{"compound": "YLaCN₂O₂", "space_group": "P3m1", "method": "GGA-PBEsol", "bulk modulus [GPa]": 116}
{"compound": "GePdNi₂Si₂", "space_group": "P4mm", "method": "MACE-MPA-0 (machine-learned potential)", "bulk modulus [GPa]": 130}
{"compound": "NbTaZr", "space_group": "I4mm", "method": "HSE", "bulk modulus [GPa]": 136}
{"compound": "orthorhombic PbCl₂", "system": "at 4 GPa", "method": "PET-OMAD-S (machine-learned potential)", "bulk modulus [GPa]": 54, "observed": "PbCl2 (Pnma): bulk modulus 34 GPa (powder, high-pressure XRD equation of state)"}
{"compound": "Al₃In₄P₂Sb₅", "space_group": "R3m", "method": "MACE-MPA-0 (machine-learned potential)", "bulk modulus [GPa]": 48}
{"compound": "PbBi₂CdO₆", "space_group": "R3", "method": "GGA-PBEsol", "bulk modulus [GPa]": 87}
{"compound": "AlCoSi", "space_group": "P2₁/m", "method": "GGA-PBEsol", "bulk modulus [GPa]": 153}
{"compound": "Y3ScO", "space_group": "Pm-3m", "method": "SG4", "bulk modulus [GPa]": 70}
{"compound": "Rh₂FeTi₃", "space_group": "P4/mmm", "method": "r²SCAN", "bulk modulus [GPa]": 204}
{"compound": "Cd₆S₂Te₃Se", "space_group": "P1", "method": "GGA-PBEsol", "bulk modulus [GPa]": 49}
{"compound": "Zn₂CuPd", "space_group": "Pmmn", "method": "GGA-PBEsol", "bulk modulus [GPa]": 150}
{"compound": "ordered Hf₀.₅Zr₁.₅Au", "space_group": "P4mm", "method": "PET-OMAD-S (machine-learned potential)", "bulk modulus [GPa]": 121}
{"compound": "SrCd₄O₅", "space_group": "I4/m", "method": "PET-MAD-S 1.6 (machine-learned potential)", "bulk modulus [GPa]": 125}
{"compound": "NbWSiC3", "space_group": "P3m1", "method": "HSE", "bulk modulus [GPa]": 235}
{"compound": "GaIr₂Ti", "space_group": "I4/mmm", "method": "MACE-MPA-0 (machine-learned potential)", "bulk modulus [GPa]": 242}
{"compound": "Cu₂AuHg₅", "space_group": "I4/mmm", "method": "GGA-PBEsol", "bulk modulus [GPa]": 95}
{"compound": "K2PdF3Cl", "space_group": "Amm2", "method": "PET-MAD-S 1.6 (machine-learned potential)", "bulk modulus [GPa]": 24}
{"compound": "RbNaPdC2", "space_group": "P3m1", "method": "GGA-PBEsol", "bulk modulus [GPa]": 39}
{"compound": "GaHf₂P", "space_group": "P6₃/mmc", "method": "GGA-PBEsol", "bulk modulus [GPa]": 127}
{"compound": "IrCu", "space_group": "R-3m", "method": "HSE", "bulk modulus [GPa]": 249}
{"compound": "FeEuGe₃", "space_group": "I4mm", "method": "r²SCAN", "bulk modulus [GPa]": 74}
{"compound": "TiNiGe", "space_group": "P-6m2", "method": "GGA-PBEsol", "bulk modulus [GPa]": 170}
{"compound": "NbWGeSi₃", "space_group": "Cm", "method": "PET-OMAD-S (machine-learned potential)", "bulk modulus [GPa]": 179}
{"compound": "Hf₃CN₂", "space_group": "Immm", "method": "GGA-PBEsol", "bulk modulus [GPa]": 272}